Calculated properties

According to r2SCAN, tetragonal RhNiMn2 (space group P4/mmm) has a density ρ of 8.50 g/cm3, a decomposition energy (negative if stable) of -17 meV per atom, a cohesion energy of 4.52 eV/atom and a DOS(E_F) of 0.26 per eV per atom. At the a Pourbaix diagram (r²SCAN, with tabulated energies of ions and oxides) level, CuInSe2 (space group Pna21) shows a worst-case fractional loss of atoms except O and H by dissolution or volatilisation at pH 7 for potentials from −0.7 to 0.7 V of 50 %, a volume ratio of oxygen-containing solid products to the parent phase at its least stable potential between −0.7 and 0.7 V at pH 7 of 0.9 and a maximum aqueous decomposition free energy ΔG_pbx between −0.7 and 0.7 V at pH 7 of 0.48 eV/atom.